{"formula": "epsilon-diindium trisulfide", "lab value": "In2S3 (I41/amd): band gap = 2.12 eV (powder, optical characterisation)", "xc": "DFT (r2SCAN)", "E_g (r2SCAN, no SOC) [eV]": 1.01}
{"formula": "Mn₂FeGe", "sg": "F-43m", "xc": "DFT (r2SCAN)", "log-log slope of magnetic moment versus volume": 1.13, "modulus of hydrostatic compression [GPa]": 104}